Relaxed structures from a DFT study of interstitial Mg in SrBi2Ta2O9 (Cmc21)

They can include metastable forms and reference structures, such as a clean host or a free molecule. Learned potentials proposed many of the starting structures, and made any amorphous part.

A periodic cell (Bi16MgO72Sr8Ta16), relaxed in DD-RSH-CAM with forces of up to 0.16 eV/Å left:
113
Lattice="0 0 -11.1166 0 11.1055 -5.5583 12.5713 -2.7764 0" pbc="T T T"
O 10.537 8.374 -15.49
O 1.694 8.369 -15.444
O 6.226 8.468 -15.159
O 8.692 4.517 -14.238
O 3.893 7.327 -14.17
O 0.027 6.749 -14.095
Ta 10.493 4.202 -14.034
Ta 2.06 6.966 -14.006
Sr 0.001 9.745 -14.024
Bi 7.417 6.905 -13.666
Bi 5.085 3.976 -13.39
Bi 4.897 9.519 -13.355
O 1.683 2.76 -12.658
O 10.579 2.752 -12.736
O 2.072 5.525 -12.713
O 10.871 5.548 -12.658
O 1.678 8.31 -12.665
O 10.57 8.322 -12.713
O 6.374 5.464 -12.525
O 6.165 2.488 -12.373
O 6.183 8.171 -12.4
O 8.753 1.059 -11.422
O 3.903 3.786 -11.393
O 3.852 9.333 -11.387
Ta 10.643 1.34 -11.315
Sr 12.561 4.171 -11.257
O 0.038 4.418 -11.32
O 8.677 6.738 -11.349
Ta 10.511 6.948 -11.257
O 0.007 9.956 -11.331
Sr 0.033 1.353 -11.24
Ta 2.099 4.169 -11.236
Ta 2.013 9.727 -11.222
Mg 7.429 5.373 -10.95
Bi 7.5 -1.182 -10.66
Bi 4.886 1.564 -10.633
Bi 4.875 7.189 -10.566
Bi 8.097 2.919 -10.097
O 10.542 2.813 -9.964
O 2.05 0.05 -9.936
O 10.918 0.031 -9.901
O 1.695 2.82 -9.887
O 2.102 5.602 -9.937
O 10.914 5.608 -9.884
O 1.658 8.363 -9.885
O 10.562 8.384 -9.938
O 6.346 0.225 -9.596
O 5.934 3.023 -9.621
O 6.119 8.6 -9.589
O 6.252 5.917 -9.533
O 8.673 -1.076 -8.606
O 3.872 1.713 -8.569
O 0.023 6.7 -8.564
O 3.868 7.369 -8.596
Ta 10.51 -1.364 -8.463
O 0 1.191 -8.545
O 8.739 4.551 -8.541
Ta 2.042 1.41 -8.443
Sr 12.57 1.403 -8.433
Ta 10.571 4.232 -8.42
Ta 2.04 6.961 -8.443
Sr 0.015 9.778 -8.444
Bi 5.009 3.978 -7.905
Bi 7.457 6.781 -7.911
Bi 4.986 9.606 -7.851
Bi 7.538 1.058 -7.731
O 2.036 -0.033 -7.157
O 10.539 2.757 -7.159
O 2.077 5.524 -7.158
O 10.544 8.304 -7.156
O 10.849 0.002 -7.112
O 1.685 2.759 -7.099
O 10.951 5.543 -7.091
O 1.672 8.303 -7.098
O 6.238 2.622 -6.835
O 6.335 5.381 -6.832
O 6.165 8.163 -6.826
O 6.12 -0.24 -6.623
O 3.895 3.789 -5.759
O 0.018 4.39 -5.767
O 8.699 6.578 -5.784
O 3.899 9.36 -5.793
O 0.026 9.963 -5.758
Sr 12.566 -1.378 -5.672
Ta 10.515 1.399 -5.661
Ta 2.076 4.162 -5.667
Ta 10.502 6.957 -5.673
Ta 2.054 9.72 -5.669
O 8.694 1.081 -5.635
Sr 0.018 6.928 -5.631
Bi 7.535 4.359 -5.157
Bi 7.431 -1.208 -5.095
Bi 4.99 1.635 -5.087
Bi 4.954 7.169 -5.141
O 2.054 0.036 -4.375
O 10.591 2.841 -4.379
O 2.048 5.598 -4.374
O 10.929 0.037 -4.318
O 1.679 2.809 -4.327
O 10.925 5.602 -4.324
O 6.333 5.775 -4.117
O 6.302 0.207 -3.966
O 6.255 2.969 -4.029
O 3.888 1.744 -3.062
O 8.696 -1.02 -3.012
O 0.028 1.159 -2.986
Ta 10.505 -1.383 -2.934
Ta 2.06 1.421 -2.892
Sr 0.034 4.211 -2.941
Bi 7.508 1.209 -2.389
O 2.08 -0.031 -1.599
O 10.966 -0.029 -1.562
O 6.374 -0.206 -1.254
